First-principles data

Compound  Space group  Method  Calculated band gap [eV]  experiment
Al4TiO8  C2/m  hybrid DFT (HSE06)  4.3  -
SnO2  I-4  GW (G0W0 from r2SCAN)  4.8  SnO2 (phase not stated): band gap = 3.6 eV (macroscopic bulk)
beta-CuCNS  P6_3mc  hybrid DFT (HSE06)  3.2  band gap = 3.6 eV
ordered Sn0.625Si0.375  P-43m  GW (G0W0 from HSE06)  0.4  -